Calculated properties

Mo3Pt2 in P63/mmc by r²SCAN → electronic density of states near the Fermi level (within about 0.2 eV) 1.165 states/eV per atom
AsSe₂ in R3̄m by OFR2 → electronic density of states near the Fermi level (within about 0.2 eV) 0.542 states/eV per atom
titanium diselenide in P6₃mc, -0.8% biaxial strain parallel to (0001) by HSE06+D3(BJ) → electronic density of states near the Fermi level (within about 0.2 eV) 0.154 states/eV per atom
intermetallic CaCu₄In in F4̄3m by AM05 → electronic density of states near the Fermi level (within about 0.2 eV) 0.473 states/eV per atom
titanium indium lead nitride (Ti₄InPbN₂) in P6̄m2, -3.6% (0001) biaxial strain, out-of-plane dimension fixed by r²SCAN → electronic density of states near the Fermi level (within about 0.2 eV) 0.581 states/eV per atom, strain energy 35.03 meV per atom, average in-plane stress (tensile positive) -10.66 GPa
Ge₃Si₂C in P3m1, sheared by +1.5% between the [112̄0] and [0001] axes by GFN1-xTB (tight binding) → electronic density of states near the Fermi level (within about 0.2 eV) 0.064 states/eV per atom, strain energy 0.338 meV per atom, shear stress component 0.371 GPa
zincblende cobalt mononitride, +2% (110) biaxial strain, out-of-plane dimension fixed by v2-sregTM → electronic density of states near the Fermi level (within about 0.2 eV) 0.778 states/eV per atom, ⟨vF⟩ 4.653 10⁵ m/s
copper gallium antimonide (Cu₆GaSb) in Pmm2, under 15 GPa pressure by PBEsol → electronic density of states near the Fermi level (within about 0.2 eV) 0.250 states/eV per atom
GST124 in R3̄m by LDA (VWN) → electronic density of states near the Fermi level (within about 0.2 eV) 0.328 states/eV per atom
lanthanum lutetium iridium telluride (LaLu₅IrTe₂) in Amm2 by r²SCAN → electronic density of states near the Fermi level (within about 0.2 eV) 0.733 states/eV per atom
intermetallic TaZn₂ in Fd3̄m by vdW-DF-cx → electronic density of states near the Fermi level (within about 0.2 eV) 0.393 states/eV per atom
intermetallic Sc₃VIr₄ in R3̄m by PBEsol → electronic density of states near the Fermi level (within about 0.2 eV) 0.973 states/eV per atom, spin polarization near the Fermi level 46.42 %, maximum spin magnetic moment on a single atom 1.039 μ_B
iridium nickel silicide (IrNiSi₄) in R3̄m, -0.8% uniaxial deformation along [0001] by LDA → electronic density of states near the Fermi level (within about 0.2 eV) 0.234 states/eV per atom, strain energy 0.543 meV per atom, σ_uniaxial (tensile > 0) -1.633 GPa
intermetallic Nb₃Ni₂ in P6₃/mmc, sheared by +3.38% between the [112̄0] and [0001] axes by LDA → electronic density of states near the Fermi level (within about 0.2 eV) 1.301 states/eV per atom
intermetallic Nb₄Ir₃Pt in P2/m, under 7.5 GPa pressure by SG4 → electronic density of states near the Fermi level (within about 0.2 eV) 0.776 states/eV per atom
intermetallic W₃Mo₂Ru₃ in Pm, under 15 GPa pressure by TM → electronic density of states near the Fermi level (within about 0.2 eV) 0.950 states/eV per atom
intermetallic V₄W₃ in I4/mmm, sheared by +3.6% between the [110] and [001] axes by r²SCAN → electronic density of states near the Fermi level (within about 0.2 eV) 0.959 states/eV per atom, strain energy 0.593 meV per atom, shear stress component 1.070 GPa
barium nitride in P3̄m1 by r²SCAN → electronic density of states near the Fermi level (within about 0.2 eV) 0.630 states/eV per atom
PtNi in Pmmn by r²SCAN → electronic density of states near the Fermi level (within about 0.2 eV) 1.121 states/eV per atom, ⟨vF⟩ 3.205 10⁵ m/s, spin polarization near the Fermi level -73.21 %, VRH shear modulus G 74.05 GPa, Hill-averaged Young's modulus 200.8 GPa, maximum spin magnetic moment on a single atom 0.916 μ_B; vs measured: Ni0.5Pt0.5 (alloy, Fm-3m): ordered moment = 0.28 μB (for Ni, magnetic diffuse neutron scattering)
orthorhombic chromium monoboride, sheared by +1.5% between the [001] and [010] axes by PBEsol → electronic density of states near the Fermi level (within about 0.2 eV) 0.665 states/eV per atom, ⟨vF⟩ 3.414 10⁵ m/s, strain energy 1.391 meV per atom, shear stress component 3.623 GPa
intermetallic TaW₇ in I4/mmm by r²SCAN → electronic density of states near the Fermi level (within about 0.2 eV) 0.341 states/eV per atom, VRH shear modulus G 146.0 GPa, Hill-averaged Young's modulus 377.8 GPa, elastic constant C11 492.6 GPa, elastic constant C12 227.6 GPa, elastic constant C13 196.0 GPa
Nb₂AlC MAX phase in P6₃/mmc by r2SCAN+SOC → electronic density of states near the Fermi level (within about 0.2 eV) 0.371 states/eV per atom
Ta₂SiSeTe in P3m1, -1% uniaxial deformation along [11̄00] by OFR2 → electronic density of states near the Fermi level (within about 0.2 eV) 0.267 states/eV per atom
cobalt nickel germanide (Co₂NiGe) in P4/mmm by PBEsol (remark: doubtful: it relaxed to a cell whose proportions differ from the given one's by over 8%) → electronic density of states near the Fermi level (within about 0.2 eV) 1.376 states/eV per atom, ⟨vF⟩ 1.431 10⁵ m/s, spin polarization near the Fermi level -57.02 %, VRH shear modulus G 96.24 GPa, Hill-averaged Young's modulus 252.0 GPa, elastic constant C11 320.5 GPa